1. As7Pa3Y4 (space group No. 139): r²SCAN density 7.63 g/cm³, energy above competing phases 8 meV/atom, cohesive energy 5.53 eV/atom, states at Fermi level 0.51 per eV per atom
2. CsO2Sc (space group No. 15): r2SCAN+rVV10 density 3.69 g/cm³, energy above competing phases 201 meV/atom, cohesive energy 5.44 eV/atom
3. WNi13Pd2Al4 (space group P4/m): r²SCAN density 9.10 g/cm³, energy above competing phases 15 meV/atom, cohesive energy 4.93 eV/atom, states at Fermi level 0.55 per eV per atom
4. LaIr3B (space group Cm): r²SCAN volume 15.8 Å³ per atom
5. NiAs-type PtSb (space group P63/mmc): r²SCAN volume 20.9 Å³ per atom [expt.: volume = 20.10 Å³/atom (diffraction)]
6. LaNi2Zn3 (space group No. 191), (10-10)-oriented surface, sites: 1: RPA, on RPBE's structures adsorption energy of N in the RPA -0.67 eV
7. GaHg2Ta (space group No. 123), (110)-oriented surface: r²SCAN surface energy 0.73 J/m²
8. Co3Ni2Al5 (space group R-3m): r²SCAN largest atomic moment 1.05 μB, magnetisation 0.28 T, size of the spin polarisation at Fermi level 40 %, lead of parallel spins over the best other order 31 meV per magnetic atom